First-principles data

formula, space group, case, expt., functional, remark, result
Zn₄TeO₇, F4̄3m, -, -, MACE-MPA-0 (machine-learned potential), -, frequency of the lowest Γ-point optical mode (negative values denote imaginary frequencies) 49.23 cm^-1
NbZrGeSi, R3m, -, -, DFT (PBEsol), -, electronic DOS in a window of about ±0.2 eV centered on the Fermi energy 0.585 states/eV per atom; Fermi velocity averaged over the Fermi surface 3.634 10⁵ m/s
MgB₂C₂, P3̄m1, -, -, DFT (PBE), -, mean atomic volume 7.5 Å³ per atom
Al2AsSb, R3m, +1% uniaxial strain along [11-20], -, DFT (PBEsol), -, mean atomic volume 26.2 Å³ per atom
PtMoTi₂Si₄, Pm, +1% biaxial strain in the (001) plane, -, DFT (PBEsol), -, electronic DOS in a window of about ±0.2 eV centered on the Fermi energy 0.718 states/eV per atom; strain energy 1.088 meV atom⁻¹; ⟨σ_∥⟩ (tension positive) 0.950 GPa
SnO₂, I4₁/amd, on the lattice of TiO2, -, PET-OMAD-S (machine-learned potential), -, frequency of the lowest Γ-point optical mode (negative values denote imaginary frequencies) 94.27 cm^-1
insoluble anhydrite (CaSO₄), -, "+1% biaxial strain in the (100) plane, other dimensions held", -, DFT (PBEsol), -, mean nearest-neighbour (NN) spacing 1.633 Å; minimum first-shell distance around Ca 2.368 Å; distance from Ca to its farthest first-shell neighbor 2.567 Å
BiCuSe₂, P3m1, -, -, DFT (PBE), doubtful, Fermi velocity averaged over the Fermi surface 3.761 10⁵ m/s
PtNiSi, F-43m, -, -, revPBE, -, mean atomic volume 15.0 Å³ per atom
ZrSeTe, -, "nanosheet, on the lattice of MoSeTe", -, r2SCAN meta-GGA, -, electronic DOS in a window of about ±0.2 eV centered on the Fermi energy 0.839 states/eV per atom
WSeS, -, nanosheet, -, LAK, -, conduction-band effective mass 0.32 m_e
hcp Sc, P6₃/mmc, -, "band gap = 0 eV (a metal, no gap)", WC, -, computed band gap 0.00 eV
Sn₄Ge₃Si₅, Cm, +3% biaxial strain in the (100) plane, -, DFT (PBEsol), -, computed band gap 0.00 eV
ZrCu₂P₂, P3̄m1, -, -, DFT (PBE), -, mean atomic volume 15.6 Å³ per atom
ordered Ti₀.₅Hf₀.₅O₂, F4̄3m, -, -, DFT-LDA, -, mean atomic volume 26.3 Å³ per atom
Ti2AuCu, P4mm, -, -, DFT (PBE), -, electronic DOS in a window of about ±0.2 eV centered on the Fermi energy 0.578 states/eV per atom; Fermi velocity averaged over the Fermi surface 3.784 10⁵ m/s